DFT results

(11-20) In1 N4 Sc1 Y2 surface [R-3m], 5.0 Å thin film | DFT (LDA) | VBM depth below vacuum 3.58 eV
In1 N1, (10-10)-oriented film, ~12 Å thick, outermost In replaced by Ga | DFT-PBE | VBM depth below vacuum 5.38 eV
Mg3P2 [P-3m1], (11-20) surface, 10.3 Å film | PBEsol+D3 | VBM depth below vacuum 4.25 eV
(1 0 0) Ga2 P1 Sb1 surface [Pmn2₁], 6.2 Å thin film | DFT-PBEsol | VBM depth below vacuum 5.27 eV
BaSnF4, neutral Sn vacancy in a sheet, 24-atom cell | PBE+D3 (remark: doubtful) | VBM depth below vacuum 5.96 eV
Bi2Sb2SeS3Te2, sheet | DFT-PBE (remark: doubtful) | VBM depth below vacuum 5.76 eV
(0001) hexagonal La₂O₃ surface [P-3m1], 12.1 Å thin film | DFT-PBEsol | VBM depth below vacuum 5.55 eV
rhombohedral Sb₂Se₃, two-dimensional structure, number of layers: 2 | DFT (LDA) | VBM depth below vacuum 5.44 eV; vs observed: Sb2Se3 (orthorhombic, Pbnm setting, Pnma): ionisation energy 5.13 eV ((100) face, XPS valence band edge and secondary electron cut-off)